DFT results

Compound, Symmetry, System, experiment, Functional, Remark, Result
Cs2MgNiCl6, P-3m1, -, -, r2SCAN+rVV10, -, largest site-resolved magnetic moment 1.60 μ_B; spontaneous magnetization 0.00 T; energy of the lowest non-ferromagnetic order relative to the ferromagnetic state -1 meV per magnetic atom
ThTe2, I41/amd, -, -, r2SCAN+rVV10, -, volume per atom 43 Å3/atom
intermetallic Zr₅Cd₃, No. 193, -, -, PBE, -, volume per atom 22 Å3/atom
Rb₂TiSb₂S₆, No. 148, -, -, HSE06, -, computed Eg 1.8 eV
Te2S, C2, -, -, HSE06, -, computed Eg 1.2 eV
AsTeCl, No. 186, -, -, vdW-DF-cx, -, computed difference between the minimum direct gap and the fundamental band gap of the freestanding monolayer 0.34 eV; isolated-layer ionization energy IE (work function if metallic) 6.23 eV; vacuum level difference across the freestanding monolayer 1.57 eV; computed Eg(monolayer) − Eg(bulk) 0.70 eV; areal magnetization of an isolated monolayer 0 μB per nm²
La₄O₄SeS, No. 12, -, -, PBE, -, ΔHf -3.1 eV/atom
intermetallic ScMn₆GaPb₅, No. 25, -, -, r²SCAN, -, ΔHf 0.0 eV/atom
lead thorium fluoride PbThF₆, No. 174, gap: HSE06, -, the Bethe-Salpeter equation (on r2SCAN's bands), -, BSE binding energy of the lowest singlet exciton 1.326 eV; splitting between the lowest singlet and the lowest bright exciton 32 meV; total oscillator strength of the first bright excitonic transition 0.50 per nm³; first bright exciton's oscillator strength in its most strongly absorbed polarisation 0.8 per nm³; singlet–triplet exchange splitting of the lowest exciton 309.0 meV
cesium silver fluoride CsAgF₂, No. 129, -, -, HSE06, -, computed smallest valence-to-conduction band separation at the same k-point 3.95 eV
TlAsS₂, No. 1, without spin polarization, -, r2SCAN+rVV10, -, bulk modulus B 22 GPa
cubic Na3SbSe4, I-43m, -, -, r2SCAN+rVV10, -, volumetric mass density 4.11 g/cm^3; formation energy with respect to competing phases -5 meV atom⁻¹; atomization energy per atom 3.00 eV/atom
iron cobalt arsenide FeCoAs₄, No. 10, -, -, r²SCAN, the magnetic order is undecided, largest site-resolved magnetic moment 0.81 μ_B; spontaneous magnetization 0.00 T; unsigned degree of spin polarisation at EF 17 %; energy of the lowest non-ferromagnetic order relative to the ferromagnetic state -4 meV per magnetic atom
cubic antiperovskite Sr₃SnO, -, -, -, HSE06, -, net spin moment 0.0 μ_B/atom
cesium thallium chromium fluoride Cs₂TlCrF₆, No. 225, -, -, PBE, -, computed smallest valence-to-conduction band separation at the same k-point 2.36 eV
Cu₂GeO₄, No. 129, -, -, r²SCAN, -, volume per atom 12 Å3/atom
mercury tungsten fluoride HgWF₆, No. 148, -, -, r²SCAN, -, ΔHf -2.5 eV/atom
Lu₂Ti₂O₅Se₂, No. 139, -, -, HSE06, -, computed Eg 1.3 eV
cubic perovskite TlMnF₃, -, -, -, r²SCAN, -, net spin moment 0.0 μ_B/atom
uranium rhodium germanide U₃Rh₄Ge₄, No. 71, -, -, r²SCAN, -, volumetric mass density 11.78 g/cm^3; formation energy with respect to competing phases 1 meV atom⁻¹; atomization energy per atom 5.60 eV/atom; N(EF) 0.57 per eV per atom
lanthanum nickel antimonide La₉Ni₂Sb₈, No. 157, -, -, r²SCAN, -, ΔHf -1.2 eV/atom
intermetallic La₂Ni₂In, No. 127, -, -, the RPA on formation and cohesion (on PBEsol's orbitals), from fcc In, E_f (RPA) -0.39 eV/atom
calcium iron fluoride CaFeF₆, No. 2, -, -, r2SCAN+U, the magnetic order is undecided, net spin moment 0.0 μ_B/atom
strontium ytterbium scandium oxide SrYbSc₂O₅, No. 63, -, -, PBE, -, computed Eg 0.0 eV
Te₇SCl₂, No. 1, -, -, HSE06, -, computed Eg 1.5 eV
manganese chromium nitride MnCrN₂, No. 122, -, -, r²SCAN, -, net spin moment 0.0 μ_B/atom
Mg3BN3, P-6m2, -, Mg3BN3 (P63/mmc): volume = 12.46 Å³/atom (diffraction), HSE06, -, volume per atom 12 Å3/atom
Cs2WO4, Fd-3m, -, -, r²SCAN, -, ΔHf -2.3 eV/atom
intermetallic HfIrBe, No. 62, -, -, r²SCAN, -, ΔHf -0.8 eV/atom
YHO, No. 62, -, -, r²SCAN, -, net spin moment 0.0 μ_B/atom
potassium actinium fluoride KAcF₄, No. 141, -, -, G0W0 from r2SCAN, -, minimum over k of Ec(k) − Ev(k) in r2SCAN-based G0W0 10.44 eV; energy of the minimum direct gap above Eg in r²SCAN-based G₀W₀ 0.00 eV
gadolinium lutetium copper germanide GdLuCu₂Ge₂, No. 156, -, -, r²SCAN, -, largest site-resolved magnetic moment 7.07 μ_B; spontaneous magnetization 0.00 T; unsigned degree of spin polarisation at EF 0.0 %; energy of the lowest non-ferromagnetic order relative to the ferromagnetic state 0.0 meV per magnetic atom